lonsdaleite silicon, +1.5% shear, axes [1-100] and [0001] by SCC-DFTB (tight binding) => calculated E_gap 1.24 eV; vs experiment: unstrained Si (4-layer polytype, P63/mmc): band gap 1.2 eV (optical transmission)
trigonal GaPd3Mg2 (#164) by HSE06 (remark: doubtful: it includes the strain energy of another functional's geometry) => E_form -0.87 eV per atom
Pb3MgS4 (Amm2) by PBEsol => V/N 23.9 Å3/atom
orthorhombic Ge2Sn5Si (#35), ε_biax = -3% in the (001) plane by r2SCAN => maximum distance from Si to its first-shell neighbors 2.612 angstrom, lattice strain perpendicular to the (001) planes 2.688 %
tetragonal Pd2Ta (#139) by PBEsol => E_form -0.46 eV per atom
rhombohedral Mg5SSeTe3 (#160) by PBEsol => lowest zone-center optical phonon frequency (negative if imaginary) 25.71 cm-1, average electronic part of the relative permittivity 5.279, static refractive index n(0) averaged over directions 2.298, birefringence Δn (ne − no) -0.008
In2GaAl3As6 (C222) by PBEsol => lowest zone-center optical phonon frequency (negative if imaginary) 56.03 cm-1, mean phonon thermal conductivity κph at a temperature of 300 K 16.82 W/m·K, κl,avg (300 K, no isotope scattering) 16.88 W/m·K
orthorhombic HgCdCs4Br2 (#38) by r2SCAN => density of electronic states g(E) within roughly 0.4 eV on either side of the Fermi level 0.409 states/eV per atom, frequency of the highest optical mode at Γ in the computed cell 101.2 cm-1, ΔH_mix relative to Cs2HgBr (Cmcm) and Cs2CdBr (Cmcm) -1.044 meV/atom
SnSeTe (P-3m1), on the lattice of PtSeTe by rVV10 => lowest zone-center optical phonon frequency (negative if imaginary) 66.19 cm-1
cubic nickel germanate (#227) by HSE06 => E_form -1.65 eV per atom
monoclinic Ca4Sr2TeSe5 (#5) by DD-r²SCANH => calculated E_gap 3.48 eV
tetragonal NbSi4C5 (#119) by r2SCAN => ρ 3.962 g/cm3, ⟨dNN⟩ 1.915 angstrom, a 3.125 angstrom, lattice constant c 22.78 angstrom, Nb-site bond length averaged over the 4 nearest neighbours 2.079 angstrom
rhombohedral WCu2Br6 (#148) by HSE06 (remark: doubtful: it includes the strain energy of another functional's geometry) => E_form -0.53 eV per atom
LaSc2Ni (P4/mmm) by BEEF-vdW => lowest zone-center optical phonon frequency (negative if imaginary) 103.8 cm-1
tetragonal MoFr2OBr5 (#107) by PBEsol => magnetic moment 0.11 μ_B/atom
tetragonal HgCuZr2 (#123) by HSE06 => calculated E_gap 0.00 eV
rhombohedral Hf2BiNaO6 (#146) by r2SCAN => E_form -2.87 eV per atom
cubic AlZnLiSc (#216) by r2SCAN => calculated E_gap 0.00 eV
monoclinic MnCd2I5Cl (#8), uniaxially strained by +3% along [100] by DSH => maximum local spin moment 4.704 Bohr magnetons
triclinic AlTlMgSeTe3 (#1) by r2SCAN => calculated E_gap 0.83 eV
tetragonal Nb2CuSb3 (#115), uniaxially strained by -1.5% along [001] by r2SCAN => a 3.778 angstrom, lattice constant c 8.283 angstrom, ρ 8.632 g/cm3, ⟨dNN⟩ 2.795 angstrom, shortest Nb–X distance (X in the first shell) 2.857 angstrom, maximum distance from Nb to its first-shell neighbors 2.971 angstrom
orthorhombic calcium metaborate (#66) by r2SCAN (remark: without LO-TO splitting) => ω_max(Γ) 1248 cm-1
W2MoS5Te (P3m1) by HISS => calculated E_gap 0.68 eV
rhombohedral PdPt4 (#166) by PBEsol => bulk elastic modulus 272 GPa
cubic CuAg3 (#221) by r2SCAN (remark: without LO-TO splitting) => ω_max(Γ) 182 cm-1
tetragonal MgSrSb (#139), P = 4 GPa by r2SCAN (remark: without LO-TO splitting) => ω_max(Γ) 252 cm-1
monoclinic SnPtSeS2 (#12) by r²SCAN+rVV10 => V/N 24.6 Å3/atom
hexagonal PtCaP (#194) by r2SCAN => ρ 7.362 g/cm3, ⟨dNN⟩ 2.603 angstrom, a 4.029 angstrom, lattice constant c 8.542 angstrom, Pt-site bond length averaged over the 3 nearest neighbours 2.326 angstrom
Na2Bi2O2SSe (P4mm) by rVV10 => E_form -1.05 eV per atom
cubic Al2PdPt (#225) by PET-OMAD-S (machine-learned potential) => V/N 14.2 Å3/atom
SiBr3 (R-3) by evGW@r²SCAN => calculated smallest direct gap 7.715 eV
monoclinic Ga2PSb (#8), at the lattice parameters of Ga2AsSb by PBEsol => lowest zone-center optical phonon frequency (negative if imaginary) 50.70 cm-1